When unstrained LaCoO3 (R-3c) is measured, the band gap is 0.3 eV.
Task: estimate the MS2 result for LaCoO3 [R-3c] (+1% biaxial strain in the (0001) plane, other dimensions held).
Answer: theoretical band-gap energy 1.04 eV

Task: estimate the SCAN result for B$_{5}$AlN$_{4}$Sb$_{2}$ [R3].
Answer: theoretical band-gap energy 0.00 eV

Q: What does DFT-PBEsol give for In$_{2}$VCl$_{5}$Br [I4mm]?
A: The theoretical band-gap energy is 0.00 eV.

Q: What does DFT-PBEsol give for AuNiIn2 [P3m1]?
A: The theoretical band-gap energy is 0.00 eV.

Experiment gives CdSe0.8Te0.2 (alloy, P63mc) a band gap of 1.56 eV (film, optical absorption).
Task: estimate the DFT-HSE06 result for Cd$_{5}$Se$_{4}$Te [R3m].
Answer: theoretical band-gap energy 0.91 eV

Task: estimate the HSE12 result for C4N5S3 [P-1] (-1% uniaxial strain along [010]).
Answer: theoretical band-gap energy 0.00 eV

Task: estimate the DFT-PBEsol result for BaCoSe$_{2}$O$_{8}$ [R$\bar{3}$] (parallel spin configuration) (remark: doubtful).
Answer: theoretical band-gap energy 0.40 eV

Q: What does mBEEF give for RbBeSb [P6$_{3}$/mmc]?
A: The theoretical band-gap energy is 1.13 eV.